Simulation summary

HSE gives ZrVNbSb (I4/mmm) a calculated VBM–CBM gap of 0.00 eV. HLE17 predicts that orthorhombic AgCdCuSe$_{2}$SiTe$_{2}$ (Aem2) has a m$_{e}$* of 0.14 mₑ. MS2 gives ZnGa2GeO6 (P-6m2) a mean density of states in a window of roughly ±0.2 eV centred on E$_{F}$ of 0.067 states/eV per atom. EAM (force field) gives CsCl-type AlFe (+1.6% biaxial (111) strain at constant perpendicular cell length) an E(ε) − E(0) of 4.046 meV atom⁻¹ and an average in-plane normal stress (+ tensile, − compressive) of 2.854 GPa. PBEsol+DMFT predicts that cubic intermetallic MnRhCoAl (F-43m) has a long-time d-shell moment in the paramagnet (maximum over sites) of 3.547 μB and a maximum equal-time d-shell moment of 3.715 μB. LDA gives Mo2Al3 (I4/mmm) a mean density of states in a window of roughly ±0.2 eV centred on E$_{F}$ of 0.523 states/eV per atom. HLE17 predicts that Cd3GeO4 (P1) has a hole eff. mass (directional harmonic avg.) of 0.745 mₑ and a median photon energy hν for optical transitions of 5.284 eV. r²SCAN gives tetragonal intermetallic NbW$_{6}$Al (P4/mmm) (ε$_{biax}$ = +0.8% in the (001) plane) a mean density of states in a window of roughly ±0.2 eV centred on E$_{F}$ of 0.725 states/eV per atom, an E(ε) − E(0) of 2.364 meV atom⁻¹ and an average in-plane normal stress (+ tensile, − compressive) of 2.968 GPa. rVV10 predicts that rhombohedral Cu$_{2}$RhI$_{6}$ (copper rhodium iodide) (R-3) has an E$_{form}$ of -0.50 eV atom⁻¹. GGA-PBEsol gives Ti6IrCo (I4/mmm) a V/N of 15.0 Å³ per atom. HSE predicts that BaSr3O3 (Ima2) has a density of 3.840 g cm⁻³, an average nearest-neighbor distance ⟨d$_{NN}$⟩ of 2.442 Å, a lattice constant a of 8.213 Å, a b lattice parameter of 8.158 Å and a lattice parameter c of 11.57 Å. HSE predicts that Sc2Te3 (Fddd) has a lattice constant a of 8.303 Å, a b lattice parameter of 11.71 Å, a lattice parameter c of 24.78 Å, a density of 5.212 g cm⁻³, an average nearest-neighbor distance ⟨d$_{NN}$⟩ of 2.903 Å and a shortest Sc–neighbor distance in the first coordination shell of 2.900 Å. Measurements on it find a = 8.222, b = 11.629, c = 24.608 Å (298 K, diffraction, on the paper's own axes). Measurements on Sc2Te3 (phase not stated) find a density of 5.29 g/cm³.